* Ag$_{6}$O(SeO$_{4}$)$_{2}$ (Fm-3m, #225): DFT-HSE06 E$_{form}$ -0.37 eV per atom
* Ga$_{2}$RuO$_{6}$ (P2$_{1}$/c, #14): DFT-r2SCAN mass density 5.93 g/cm^3, ΔE vs. competing phases 90 meV atom⁻¹, cohesion energy 4.70 eV per atom
* Li4GeS4 (Pnma): DFT-r2SCAN net spin moment 0.00 μB per atom
* AgIn4As3 (P-3m1): r2SCAN+rVV10 K$_{0}$ 48 GPa
* Ti2MoTe4 (C2/m): DFT-r2SCAN mass density 6.69 g/cm^3, ΔE vs. competing phases 124 meV atom⁻¹, cohesion energy 4.02 eV per atom, total density of states (TDOS) at E$_{F}$ 0.36 per eV per atom
* MgV$_{2}$S$_{3}$ (R-3c, #167): DFT-r2SCAN K$_{0}$ 92 GPa
* Mn$_{2}$Au$_{3}$Si (P4/nmm, #129): DFT-r2SCAN (remark: the magnetic order is undecided) maximum magnetic moment on an individual atom 4.17 μB, μ_0M_s 0.00 T, magnitude of the spin polarisation P at the Fermi energy 0.00 %, energy of the lowest non-ferromagnetic order relative to the ferromagnetic state -4 meV per magnetic atom
* Na$_{15}$Zr$_{8}$O$_{24}$F (Cm, #8): DFT-HSE06 mean atomic volume 12.7 Å^3/atom
* CaLaThB$_{3}$N$_{6}$ (P-1, #2): r2SCAN+rVV10 K$_{0}$ 133 GPa
* FeIn$_{2}$Te$_{4}$ (Pmn2$_{1}$, #31): DFT-r2SCAN K$_{0}$ 25 GPa
* BaMn2N2 (I4/mmm): DFT-r2SCAN maximum magnetic moment on an individual atom 3.28 μB, μ_0M_s 0.00 T, energy of the lowest non-ferromagnetic order relative to the ferromagnetic state -669.8 meV per magnetic atom
* Y$_{2}$Ge$_{2}$N$_{4}$Se (P-3, #147): r2SCAN+rVV10 net spin moment 0.00 μB per atom
* In$_{3}$Ge$_{2}$ (P2$_{1}$/m, #11): DFT-r2SCAN E$_{form}$ 0.02 eV per atom
* γ-magnesium orthosilicate: DFT-r2SCAN E$_{form}$ -3.02 eV per atom [measured: formation enthalpy = -513.3 kcal/mol (spinel, 298 K)]
* PBrO$_{4}$ (I-4, #82): diffusion Monte Carlo on cohesion (with LDA's fixed nodes) cohesive energy E$_{coh}$ from diffusion quantum Monte Carlo 3.56 eV per atom
* Li$_{5}$N (C2/c, #15): DFT-r2SCAN mass density 0.84 g/cm^3, ΔE vs. competing phases 37 meV atom⁻¹, cohesion energy 2.37 eV per atom, total density of states (TDOS) at E$_{F}$ 0.26 per eV per atom
* CaAlIO$_{6}$ (P312, #149): DFT-r2SCAN E$_{form}$ -1.96 eV per atom
* BeWMoN$_{4}$ (R3m, #160): DFT-r2SCAN modulus of rigidity (G) 188 GPa, Young's modulus (Y) 470 GPa
* Fe$_{2}$WO$_{6}$ (Cc, #9): r2SCAN+U net spin moment 0.00 μB per atom
* YB$_{2}$C$_{2}$ (P4/mbm, #127): DFT-r2SCAN net spin moment 0.00 μB per atom
* Ba$_{8}$Ta$_{7}$O$_{24}$ (P3m1, #156): DFT-r2SCAN mean atomic volume 14.4 Å^3/atom
* Ti$_{4}$MnGaAl$_{2}$ (110) (P4/mmm, #123): DFT-r2SCAN γ$_{surf}$ 1.70 J/m^2
* MnCrOF2 (P1): r2SCAN+U theoretical minimum direct band gap 1.76 eV
* orthorhombic antimony selenide: r2SCAN+rVV10 mean atomic volume 27.8 Å^3/atom [measured: volume = 26.92 Å³/atom (diffraction)]